DFT results

We ran DFT-LDA on HgMgTe2(110) surface [I-42d, no. 122] (t_film = 6.8 Å) and found that its electron affinity is 4.0 eV.
We ran DFT-LDA on Fe3TaV2 [P4/mmm, no. 123] and found that its density of states within about 0.2 eV of the Fermi level is 0.737 states/eV per atom.
When a v(Se)⁰ center (site 1 of 2) in GeLa8S3Se4 [R-3m, no. 166] (supercell size: 32 atoms, reference: pure elements) is calculated with PET-OMat-S (machine-learned potential), the formation energy is 4.2 eV.
When MgNi2Si2(100) surface [I4/mmm, no. 139] (t_film = 11.4 Å) is calculated with vdW-DF3-opt2, the work function is 4.8 eV.
When InSnSb [P63mc] is calculated with DFT (PBEsol), the density of states within about 0.2 eV of the Fermi level is 0.423 states/eV per atom.
When a Ge(In) center (next to 1 N) in AlAs2In3N2 [Cm, no. 8] (substituted fraction x = 1/12) is calculated with r2SCAN+rVV10, the substitution energy is -0.1 eV.
We ran HSE06+D3(BJ) on 1T-NbS2 [P-3m1] and found that its elastic constant C33 is 79.06 GPa, its elastic constant C44 is 30.32 GPa and its Poisson's ratio (Hill average) is 0.174.
We ran hybrid DFT (HSE06) on Ga5P3Sb2(010) surface [Imm2, no. 44] (t_film = 10.1 Å) and found that its ionization energy is 5.1 eV.
When Au3Cu [I4/mmm, no. 139] is calculated with DFT (r2SCAN), the lattice constant a is 4.004 Å, the lattice constant c is 16.11 Å, the density is 16.83 g/cm³, the mean distance to the nearest neighbour is 2.827 Å and the shortest distance between two atoms is 2.823 Å.
When MgCd2Hg4Te7 [Cm] is calculated with AM05, the calculated widest gap near the Fermi level is 0.283 eV and the calculated gap between filled and empty levels is 0.283 eV.
We ran hybrid DFT (HSE06) on PdSeTe(010) surface [P2_1/m, no. 11] (t_film = 11.7 Å) and found that its work function is 5.1 eV.
We ran PET-OMat-S (machine-learned potential) on a Co(Pt) center in As4Ba3Pt [C2/m, no. 12] (substituted fraction x = 1/5) and found that its substitution energy is 1.1 eV.
We ran DFT (PBEsol) on AuMg4PtRh2 [R-3m, no. 166] and found that its density of states within about 0.4 eV of the Fermi level is 0.268 states/eV per atom.
When a Br(Te) center (site 2 of 2) in Pt3Se4Te2 [R3, no. 146] (substituted fraction x = 1/8) is calculated with HSE06+D3(BJ) (remark: doubtful: it includes the strain energy of another functional's geometry), the substitution energy is 0.9 eV.
When Co2La2Mg(010) surface [Immm, no. 71] (t_film = 8.6 Å) is calculated with hybrid DFT (HSE06), the calculated band gap is 0.0 eV.
When Ge3SeTe2(11-20) surface [P3m1, no. 156] (t_film = 8.2 Å) is calculated with LAK, the calculated band gap is 0.9 eV.
When Au4InSi [P-1, no. 2] is calculated with TASK, the density of states within about 0.4 eV of the Fermi level is 0.267 states/eV per atom.
We ran DFT (PBEsol) on GdO4V(100) surface [I4_1/amd, no. 141] (t_film = 3.6 Å) and found that its mean distance to the nearest neighbour is 1.804 Å, its distance between the film's outermost nuclei is 2.517 Å and its shortest distance between two atoms is 1.691 Å.
When AgGe3Rh2Sc3 [Amm2, no. 38] is calculated with TM (remark: doubtful: it includes the strain energy of another functional's geometry), the formation energy is -0.9 eV per atom.
When a v(Al)⁰ center (next to 12 Ag) in Ag8Al3 [C2/m, no. 12] (supercell of 33 atoms) is calculated with hybrid DFT (HSE06), the density of states within about 0.4 eV of the Fermi level is 0.246 states/eV per atom.
We ran HISS on an O(i)⁰ center in CIn2OY6 [Fm-3m, no. 225] (supercell of 30 atoms) and found that its density of states within about 0.4 eV of the Fermi level is 0.358 states/eV per atom.
We ran hybrid DFT (HSE06) on Ni8Ru(110) surface [I4/mmm, no. 139] (t_film = 10.5 Å) and found that its magnetic moment is 1.0 μB per atom.
When an Ag(Cu) center in Al2CuFePt2Ti2 [P-4m2, no. 115] (substituted fraction x = 1/4) is calculated with DFT (r2SCAN), the substitution energy is 0.7 eV.
We ran DFT-LDA on the (11-20) surface of MgCd2S2Te [P3m1] (10.6 Å film) and found that its calculated smallest direct gap is 1.167 eV.
We ran hybrid DFT (HSE06) on a P(S) center in Ag2In2STe3 [C2, no. 5] (substituted fraction x = 1/4) and found that its calculated widest gap near the Fermi level is 0.873 eV and its calculated gap between filled and empty levels is 0.000 eV.
We ran hybrid DFT (HSE06) on vanadium at the Se position in β-InSe (substituted fraction x = 1/16) (remark: doubtful: the moment doesn't fit the electron count, so bands are partly filled on this k-mesh) and found that its calculated widest gap near the Fermi level is 0.232 eV, its calculated gap between filled and empty levels is 0.000 eV, its net spin moment of the cell is 3.5 μB and its largest spin moment on one atom is 2.855 μB. Experimentally, InSe (P63/mmc) has a band gap of 1.34 eV (as the energy of the lowest free exciton, at 17 K, by optical absorption, on a single crystal).
When Sn substituting for Si in Y4SiAsS2 [P2/m] (1 in 4) is calculated with DFT (PBEsol), the substitution energy is 0.6 eV.
We ran DFT (r2SCAN) on CrRu2(10-10) surface [P6_3/mmc, no. 194] (t_film = 14.2 Å) (remark: doubtful: the run may have ended in a false, metastable or unconverged electronic or spin state) and found that its work function is 4.3 eV.
We ran WC on a (0001) thin film of Co3Fe2 (approx. thickness: 8 Å, orientation: {111} (parent cubic basis), substitution: Ni for outermost Co) and found that its density of states within about 0.2 eV of the Fermi level is 0.924 states/eV per atom, its spin polarisation near the Fermi level is -71.53 % and its largest spin moment on one atom is 2.737 μB.
When Br3Cs2I2Tl3 [C2/m, no. 12] is calculated with optB88-vdW (remark: doubtful: it includes the strain energy of another functional's geometry), the formation energy is -1.5 eV per atom.
We ran hybrid DFT (HSE06) on the (110) surface of VPdAu [I4mm] (5.8 Å film) and found that its work function is 4.7 eV.
When a Ga(C) center in AgCKO3 [Ibca, no. 73] (substituted fraction x = 1/4) is calculated with SevenNet-0 (machine-learned potential), the substitution energy is 2.1 eV.